## Ba3SrAu2O (P1, No. 1)
MACE-MPA-0 (machine-learned potential) results
compression modulus: 28 GPa

## ThS (Fm-3m, No. 225)
MACE-MPA-0 (machine-learned potential) results
compression modulus: 114 GPa
measured: bulk modulus 145 GPa (high-pressure X-ray diffraction)

## VCu3 (Fm-3m)
N12 results
compression modulus: 156 GPa

## MoRh2Ga (I4/mmm, No. 139)
MACE-MPA-0 (machine-learned potential) results
compression modulus: 244 GPa